DFT results

Crystal; Symmetry; System; Method; Volume [Å³ per atom]; expt.
Pt2Ni2GeSi3; Pm, No. 6; -1.6% biaxial strain in the (001) plane; DFT (PBEsol); 14; -
Si5C4Ge; R3m, No. 160; at 8 GPa; GFN1-xTB (tight binding); 13; -
Fe2CoPt3Ni2; Pmmm, No. 47; -; EAM (force field); 12; -
InGaSTe; Pm; -; AM05; 30; -
SnZnSeTe; P3m1, No. 156; -; r2SCAN meta-GGA; 33; -
NiAl7; C2/m, No. 12; -1.5% biaxial strain in the (001) plane; r2SCAN meta-GGA; 15; -
Pb5Se3Te2; C2/m, No. 12; -; r2SCAN meta-GGA; 32; -
γ-silicon nitride; -; +0.5% biaxial strain in the (001) plane; GFN1-xTB (tight binding); 9; unstrained Si3N4 (P63/m): volume = 10.42 Å³/atom (diffraction)
pyrite titanium dioxide; -; at 8 GPa; rigid-ion Morse (force field); 10; TiO2 (P42/mnm) at ambient pressure: volume = 10.41 Å³/atom (diffraction)
CsPtCoF5; Imma; -; PBE+U; 17; -
Ti2InN MAX phase; -; -; SevenNet-0 (machine-learned potential); 15; -
α′-Ag3In; Pm-3m; -; rSCAN; 18; volume = 17.79 Å³/atom (diffraction)
wurtzite boron arsenide; -; +2% biaxial strain in the (0001) plane; CHGNet 0.3.0 (machine-learned potential); 14; unstrained BAs (F-43m): volume = 13.63 Å³/atom (diffraction)
1T-SnSSe; -; +1% biaxial strain in the (0001) plane; PBE+D3(BJ); 24; -
tantala; Cmmm, No. 65; +2% biaxial strain in the (100) plane; optB88-vdW; 14; unstrained Ta2O5 (Pmmm): volume = 12.73 Å³/atom (diffraction)
WC-type MoN; P-6m2; -1.5% biaxial strain in the (0001) plane; DFT (PBEsol); 10; unstrained MoN (P63mc): volume = 10.01 Å³/atom (diffraction)